Benchmark for YNiGe3 (Cmmm)

Superconducting temperature: measured: 0.46 K (by electrical resistivity and heat capacity, on a polycrystal) | calculated: r²SCAN 0.44 K; r2SCAN, by McMillan's formula 0.5 K; r2SCAN, by Allen and Dynes formula 0.51 K
Debye temperature: measured: 236 K (from the heat capacity, on a single crystal) | calculated: HSE06+D3 433 K; r2SCAN0 424 K; RPBE 359 K; GGA-PBEsol 398 K; PBE0 413 K; B3LYP 364 K; r2SCAN+D4 403 K; LDA 408 K; r²SCAN 398 K; HSE 410 K; revPBE 363 K; MS2 408 K; GGA-PBE 372 K; PBE+D3 391 K
Band gap: measured: 0 eV (a metal, no gap) | calculated: r²SCAN 0.00 eV; LDA 0.00 eV; HISS 0.00 eV; GGA-PBEsol 0.00 eV; HSE 0.00 eV; GGA-PBE 0.00 eV; LAK 0.00 eV